{"formula": "CuSi2BAs4", "sg": "I-4, no. 82", "xc": "r2SCAN meta-GGA", "V/N [Å³/atom]": 19}
{"formula": "InS", "sg": "Pnnm", "experiment": "volume = 23.29 Å³/atom (diffraction)", "xc": "r2SCAN meta-GGA", "V/N [Å³/atom]": 25}
{"formula": "Tl2NiSe2", "sg": "Pbam", "xc": "r2SCAN+rVV10", "V/N [Å³/atom]": 24}
{"formula": "Hf3P", "sg": "I-4, no. 82", "xc": "r2SCAN meta-GGA", "V/N [Å³/atom]": 19}